At the hybrid DFT (HSE06) level, CdB2O4 (Cccm) shows a calculated direct gap Eg,dir of 4.912 eV and a median ħω of optical transitions of 14.35 eV.

According to sX-LDA, PdSrP6 (C2/m) has a calculated direct gap Eg,dir of 0.498 eV.

According to hybrid DFT (HSE06), SiO2 (P2_12_12_1) (biaxially strained by +1% in the (010) plane) has a calculated direct gap Eg,dir of 7.483 eV. When unstrained SiO2 (P42/mnm) is measured, the optical gap is 8.75 eV (single crystal, 290 K, optical absorption threshold).

At the r2SCAN+D3(BJ) level, Al3Ga5Te3Se5 (P3m1) (shear strain of +3.6% between the [11-20] and [1-100] directions) shows a calculated direct gap Eg,dir of 0.731 eV.